DFT results

Calculations on Ti3Si5C8 [P3m1, trigonal] with GGA-PBEsol (remark: doubtful) yield an average electronic part of the relative permittivity of 12.44, a lattice thermal conductivity at 300 K, averaged over x, y and z of 86.29 W m-1 K-1, a phonon thermal conductivity κ_ph in the plane normal to c at 300 K of 115.2 W m-1 K-1, a c-axis phonon thermal conductivity κ_ph at T = 300 K of 28.49 W m-1 K-1, a mean phonon thermal conductivity κ_ph at 300 K, excluding phonon-isotope scattering of 95.47 W m-1 K-1 and a long-wavelength index of refraction (isotropic average) of 3.527.
With HSE, we obtain for ScInZr2B4 [Cmmm] a wavenumber of the lowest-lying optical phonon at the Brillouin zone centre (negative if imaginary) of 28.44 cm^-1.
With GGA-PBEsol, we obtain for SrMg2P2 [P-3m1] (+2.4% uniaxial strain along [0001]) an energy relative to the unstrained structure of 3.581 meV atom⁻¹ and a uniaxial stress (tension positive) of 2.140 GPa.
With mBJ, we obtain for ordered Cs0.5Li0.5I [P4/nmm, tetragonal] (under uniaxial strain of +3% in the [001] direction) a calculated bandgap energy of 4.9 eV.
Calculations on La2CSe [P63/mmc, hexagonal] with PET-OMAD-S (machine-learned potential) yield a shear modulus (VRH average) of 29.25 GPa, a polycrystalline Young's modulus (Hill) of 78.30 GPa, an elastic stiffness coefficient c11 of 115.8 GPa, an elastic stiffness coefficient c12 of 71.12 GPa, an elastic stiffness coefficient c13 of 63.51 GPa and an elastic stiffness coefficient c33 of 103.1 GPa.
Calculations on ScAgCd2 [Fm-3m, cubic] (at the lattice parameters of ScAgZn2) with HSE yield a density of states N(E) averaged over approximately E_F ± 0.2 eV of 0.297 states/eV per atom and an average Fermi velocity of 7.235 10⁵ m/s.
With vdW-DF-cx, we obtain for Ti3Sn [Pm-3m] (+1% uniaxial strain along [111]) (remark: doubtful) an average Fermi velocity of 1.881 10⁵ m/s.
Calculations on Li2Ga2S3Se [C2, monoclinic] with GGA-PBEsol yield a hole conductivity effective mass (directional harmonic mean) of 0.550 m_0, a shear modulus (VRH average) of 20.47 GPa, a polycrystalline Young's modulus (Hill) of 53.26 GPa, a maximum zone-centre vibrational frequency of the computational cell of 379.1 cm^-1, a Voigt-Reuss-Hill Poisson ratio ν_VRH of 0.301 and a longitudinal acoustic velocity (polycrystalline average) of 4.648 km/s.
Calculations on VPbO2 [R-3m, rhombohedral] (under uniaxial strain of +1% in the [1-100] direction) with GGA-PBEsol yield a mean atomic volume of 14 Å3/atom.
With evGW0@r²SCAN, we obtain for Ni2GeO6 [C2/m, monoclinic] a calculated bandgap energy of 2.9 eV.
With PET-MAD-S 1.6 (machine-learned potential), we obtain for Zr3C2 [P-3m1, trigonal] ((11-20) in-plane biaxial strain of -0.75%) (remark: without LO-TO splitting) an ω_max(Γ) of 573 cm^-1.
Calculations on NbZn2Ag [P4/mmm, tetragonal] with GGA-PBEsol yield a mean atomic volume of 15 Å3/atom.
With BEEF-vdW, we obtain for SrCuSF [P4/nmm, tetragonal] a mean atomic volume of 18 Å3/atom. Experimentally, it has a volume of 16.94 Å³/atom (diffraction).
With LDA, we obtain for CrGa2 [P6/mmm, hexagonal] a mean atomic volume of 14 Å3/atom.
Calculations on VTaC [P21/m, monoclinic] (at the lattice parameters of TiTaC) with GGA-PBEsol yield a λ_ep of 0.209 and a mean free path l_e of conduction electrons at 300 K of 7.736 nm.
Calculations on Hf3TiC2N2 [P-6m2] with GGA-PBEsol (remark: without LO-TO splitting) yield an ω_max(Γ) of 723 cm^-1.
Calculations on RuW2C2N [Amm2] with PET-OMAD-S (machine-learned potential) yield a mean atomic volume of 10 Å3/atom.
With PET-OMat-S (machine-learned potential), we obtain for Na2ScSbTe4 [P2/m, monoclinic] a shear modulus (VRH average) of 17.09 GPa, a polycrystalline Young's modulus (Hill) of 42.94 GPa, a Voigt-Reuss-Hill Poisson ratio ν_VRH of 0.257, a longitudinal acoustic velocity (polycrystalline average) of 3.284 km/s, a polycrystalline transverse sound velocity of 1.879 km/s and an elastic-constant Debye temperature T_D of 197.8 K.
With SevenNet-0 (machine-learned potential), we obtain for CaPtAgGe2 [I-4m2] a mean atomic volume of 20 Å3/atom.
With GGA-PBEsol, we obtain for Ni3Sn-type MoRh3 a mean atomic volume of 14 Å3/atom. Experimentally, it has a volume of 14.02 Å³/atom (diffraction).
With MACE-MPA-0 (machine-learned potential), we obtain for AuCd4 [I4/mmm, tetragonal] (remark: without LO-TO splitting) an ω_max(Γ) of 140 cm^-1.
Calculations on DyV2O6 [P-31m, trigonal] with CHGNet 0.3.0 (machine-learned potential) yield a wavenumber of the lowest-lying optical phonon at the Brillouin zone centre (negative if imaginary) of -268.0 cm^-1.
Calculations on TaPt [Cmcm, orthorhombic] ((010) in-plane biaxial strain of +3%) with EAM (force field) yield a wavenumber of the lowest-lying optical phonon at the Brillouin zone centre (negative if imaginary) of -25.81 cm^-1.
Calculations on Ta3Nb2Rh [P4/mmm, tetragonal] with r²SCAN yield a crystallographic density D_x of 13.34 g cm⁻³, an average nearest-neighbour interatomic distance of 2.810 Å, a lattice parameter a of 3.262 Å, a unit-cell parameter c of 9.725 Å and an average distance from the Rh site to its 14 nearest neighbors of 2.982 Å.